Simulation summary

At the r²SCAN linear response level, neodymium chromite (NdCrO₃) (space group Pnma) shows a width of the magnon spectrum calculated by linear response of 44 meV, a Weiss temperature from linear-response exchange parameters of -260 K and a spin-wave velocity vsw from linear-response theory of 15.0 km/s. As measured, it has a Curie-Weiss temperature of -292 K (magnetic susceptibility).

At the r²SCANh level, titanium dibromide (TiBr₂) (space group P-3m1) shows a theoretical Eg^dir of 2.33 eV and a calculated density of 4.07 g/cm^3. When TiBr2 (P-3m1) is measured, the density is 4.66 g/cm³ (CdI2 type, X-ray diffraction).

At the hybrid DFT (HSE06) level, ScLiPN₃ (space group Cc) shows a theoretical Eg^dir of 3.97 eV and a calculated density of 3.15 g/cm^3.

At the PBE0 level, ZnPbCs₂F₆ (space group P-3m1) shows a magnetic moment per atom of 0.0 μB/atom.

According to DFT (r2SCAN), KScO2 (space group I-42d) has a calculated density of 2.73 g/cm^3, an energy above the convex hull of competing phases of 100 meV atom⁻¹ and a cohesive energy Ec of 5.56 eV/atom. Experimentally, KScO2 (α-NaFeO2 type, R-3m) has a density of 3.46 g/cm³ (powder).

According to DFT (r2SCAN), Pt₂ScNa (space group Fm-3m) has a magnetic moment per atom of 0.0 μB/atom.

According to DFT (r2SCAN), L21 InCu₂La has a K0 of 79 GPa.

At the r²SCAN+rVV10 level, AlRbGe₂O₆ (space group Cmcm) shows a K0 of 79 GPa.

At the DFT (PBE) level, SmSF (space group P4/nmm) (remark: 4f levels left out) shows a theoretical bandgap of 1.2 eV. In experiments on it, the band gap is 2.53 eV (optical absorption edge).

According to r²SCAN+U, MoCrF₆ (space group P2₁/c) has a heat of formation of -2.9 eV/atom.

At the DFT (r2SCAN) level, BeZrP (space group P6₃/mmc) shows a heat of formation of -0.9 eV/atom.

At the DFT (PBE) level, FeTaP (space group Pnma) shows a K0 of 266 GPa.

At the r²SCAN+rVV10 level, Rb3VO3Se (space group R3c) shows an average volume per atom of 25 Å3/atom.

According to G0W0 with the Wannier-Mott model (from r²SCAN), Sn₂Rb₂O₃ (space group R-3m) has a lowest G₀W₀-BSE excitation energy at Q = 0 of 2.44 eV.

At the DFT (r2SCAN) level, Sr₂GeTcO₆ (space group P6₃/mmc) shows a magnetic moment per atom of 0.0 μB/atom.

According to DFT (r2SCAN), Mn4Co3Al (space group Im-3m) has a maximum on-site magnetic moment of 3.11 Bohr magnetons, a saturation magnetization of 1.96 T, a Fermi-level spin polarization magnitude of 67 % and a FM stabilisation energy against the most favourable competing order of 87 meV per magnetic atom.

At the DFT (r2SCAN) level, Ni₃W₂B (space group P6₃/mmc) shows a calculated density of 13.74 g/cm^3, an energy above the convex hull of competing phases of 210 meV atom⁻¹, a cohesive energy Ec of 6.03 eV/atom and a DOS at the Fermi level of 0.83 per eV per atom.

At the DFT (r2SCAN) level, PdHgCs₂F₆ (space group P4/mmm) shows a maximum on-site magnetic moment of 1.26 Bohr magnetons and a FM stabilisation energy against the most favourable competing order of -236 meV per magnetic atom.

At the DFT (r2SCAN) level, Ir₆TaZr (space group Fm-3m) shows a calculated density of 19.58 g/cm^3, an energy above the convex hull of competing phases of -9 meV atom⁻¹, a cohesive energy Ec of 7.83 eV/atom and a DOS at the Fermi level of 0.47 per eV per atom.

According to DFT (r2SCAN), LiNaSb₂O₄ (space group P-1) has a magnetic moment per atom of 0.0 μB/atom.

At the DFT (PBE) level, elpasolite cesium lithium yttrium chloride (space group Fm-3m) shows a magnetic moment per atom of 0.0 μB/atom.

According to DFT (r2SCAN), GaVTiC (space group P-3m1) has a modulus of rigidity of 129 GPa and a modulus of elasticity in tension of 309 GPa.

At the r²SCAN+U level, VMn₃O₄ (space group Pm-3m) shows a heat of formation of -2.0 eV/atom.

According to hybrid DFT (HSE06), K2NiF4-type calcium orthogermanate has a theoretical bandgap of 5.1 eV.